Simulation summary

According to PBEsol, tetragonal NaMnSb (#129) (remark: not the ground state) has a volume of 23.0 Å³/atom. At the PET-OMat-S (machine-learned potential) level, tetragonal RhNiPb4 (#97) shows a volume of 22.6 Å³/atom. According to rVV10, rhombohedral ordered AlIn0.5Ga0.5O3 (#146) has a volume of 10.1 Å³/atom. At the PET-OMat-S (machine-learned potential) level, LiSrSbS3 (P21/c) shows a volume of 25.0 Å³/atom. When LiSrSbS3 (P21/c) is measured, the volume is 24.18 Å³/atom (296 K, diffraction). According to SevenNet-l3i5 (machine-learned potential), FePt4Co2Ni (P-4m2) (remark: doubtful: it relaxed to a cell whose proportions differ from the given one's by over 8%) has a volume of 13.3 Å³/atom. At the PBEsol level, orthorhombic NbMo2 (#69) shows a volume of 16.0 Å³/atom. At the PBEsol level, orthorhombic TiNbSi4 (#22) shows a volume of 14.1 Å³/atom. At the r2SCAN level, rhombohedral CdGeO3 (#167) shows a volume of 10.4 Å³/atom. As measured, CdGeO3 (C2/c) has a volume of 13.41 Å³/atom (diffraction).